{"compound": "CaF2", "space_group": "P42/mnm", "method": "SevenNet-l3i5 (machine-learned potential)", "V/N [Å³/atom]": 16.4, "measured": "CaF2 (Fm-3m): volume = 13.50 Å³/atom (100 K, diffraction)"}
{"compound": "GaIn2N2As", "space_group": "P3m1, no. 156", "method": "MACE-MPA-0 (machine-learned potential)", "formation enthalpy [eV per atom]": -0.04}
{"compound": "K4CdP2", "space_group": "R-3m, no. 166", "system": "uniaxial strain ∥ [11-20]: -1.6%", "method": "DFT (PBEsol)", "V/N [Å³/atom]": 34.8}
{"compound": "Co3Nb2O8", "space_group": "C2/c, no. 15", "method": "PBE+U", "net magnetization [μB/atom]": 0.00}
{"compound": "ZrTiN2Cl2", "space_group": "Pmm2", "method": "r2SCAN meta-GGA", "remark": "doubtful", "me* [m0]": 0.55}
{"compound": "Ta2O5", "space_group": "Pmmn, no. 59", "system": "(100)-plane biaxial strain: -0.75%", "method": "DFT (PBE)", "unit-cell parameter a [Å]": 3.893, "unit-cell parameter b [Å]": 13.03, "c lattice constant [Å]": 3.876, "density ρ [g/cm³]": 7.465, "average distance from each atom to its closest neighbor [Å]": 1.945, "shortest Ta–neighbor distance in the first coordination shell [Å]": 1.908, "measured": "unstrained Ta2O5 (phase not stated): density = 8.2 g/cm³ (printed as specific gravity)"}
{"compound": "CoPdSi2", "space_group": "Pmc21", "system": "on the lattice of PtPdSi2", "method": "DFT (PBE)", "average DOS within approximately ±0.2 eV of the Fermi level [states/eV per atom]": 0.360}
{"compound": "rock-salt NaF", "space_group": "Fm-3m", "method": "PET-OMat-S+D3(BJ) (machine-learned potential)", "V/N [Å³/atom]": 12.3, "measured": "volume = 12.49 Å³/atom (341 K, diffraction)"}
{"compound": "WHfCSi", "space_group": "R3m, no. 160", "method": "DFT (PBE)", "V/N [Å³/atom]": 14.4}
{"compound": "WTiSSe3", "space_group": "P3m1, no. 156", "method": "r2SCAN+D3(BJ)", "formation enthalpy [eV per atom]": -0.95}
{"compound": "TiSn2SiO8", "space_group": "P-1, no. 2", "system": "lattice parameters set to TiSn2GeO8 values", "method": "HSE06 hybrid DFT", "calculated VBM–CBM gap [eV]": 3.39}
{"compound": "NaCl-type SnSe", "method": "PW91", "V/N [Å³/atom]": 27.6, "measured": "volume = 27.27 Å³/atom (diffraction)"}